First-principles data

monoclinic Ga3Al5N8 [Pm] / r²SCAN / average volume per atom 10.8 A^3/atom
orthorhombic ZrGeO4 [Pmn2_1] / PET-OMAD-S (machine-learned potential) / average volume per atom 11.1 A^3/atom [lab value: ZrGeO4 (I41/a): volume 10.41 Å³/atom (diffraction)]
VSnPtSe6 [P3m1], +1% biaxial strain in the (0001) plane / rev-vdW-DF2 / average volume per atom 22.7 A^3/atom
perovskite MgGeO3, (001)-plane biaxial strain: -0.5% / rigid-ion Morse (force field) / average volume per atom 9.3 A^3/atom [lab value: unstrained MgGeO3 (C2/c): volume 10.88 Å³/atom (293 K, diffraction)]
Nd5Co21B4 [P6/mmm] / GGA-PBE / average volume per atom 13.1 A^3/atom [lab value: volume 13.25 Å³/atom (diffraction)]
cubic ErNi4Ag [F-43m], (001)-plane biaxial strain: -1.5% / PET-OMat-S (machine-learned potential) / average volume per atom 13.7 A^3/atom
α-WB [I4_1/amd] / MACE-MPA-0 (machine-learned potential) / average volume per atom 10.5 A^3/atom [lab value: volume 10.27 Å³/atom (diffraction)]
Nb4CoS8 [P63/mmc] / GGA-PBEsol / average volume per atom 16.4 A^3/atom
orthorhombic Pd2InAl3 [Fmm2], (100)-plane biaxial strain: -1% / MACE-MPA-0 (machine-learned potential) / average volume per atom 17.0 A^3/atom
SbBAs2 [P-3m1] / DFT-LDA / average volume per atom 18.9 A^3/atom
orthorhombic WAg [Cmme] / DFT-LDA / average volume per atom 15.7 A^3/atom
orthorhombic PbZnSSe [Pmm2] / r²SCAN / average volume per atom 28.2 A^3/atom
tetragonal Rb2HgF4 [I4/mmm], 1 GPa / AM05 / average volume per atom 19.8 A^3/atom
hexagonal TaSi2 / PET-OMat-S (machine-learned potential) / average volume per atom 14.7 A^3/atom [lab value: volume 14.47 Å³/atom (diffraction)]
Hf2ZrNbO8 [P-4m2], -0.75% uniaxial strain along [110] / GGA-PBE / average volume per atom 11.1 A^3/atom
rhombohedral Yb2RbTlS2Se2 [R3m], (0001)-plane biaxial strain: -3.6% / PET-OMat-S (machine-learned potential) / average volume per atom 26.4 A^3/atom
orthorhombic TaNbP2 [Imm2], (010)-plane biaxial strain: -1% / PET-MAD-S 1.6 (machine-learned potential) / average volume per atom 15.7 A^3/atom
triclinic ScGa2Al2N5 [P-1] / GGA-PBE / average volume per atom 9.6 A^3/atom
hexagonal RbCrS2O6 [P6_3mc] / PBE+U / average volume per atom 16.2 A^3/atom
CoAuSi2 [Pmn21], -1.2% uniaxial strain along [100] / GGA-PBE / average volume per atom 14.3 A^3/atom
tetragonal ZrTiCo2Bi2 [P-4m2] / GGA-PBEsol / average volume per atom 18.5 A^3/atom
tetragonal K2Mg5Sn3 [I4/mmm] / GGA-PBEsol / average volume per atom 28.4 A^3/atom
3C-SiC, 2 GPa / MEAM (force field) / average volume per atom 10.3 A^3/atom [lab value: SiC (F-43m) at ambient pressure: volume 10.35 Å³/atom (diffraction)]
ScNbAs2 [P-6m2] / DFT-LDA / average volume per atom 18.2 A^3/atom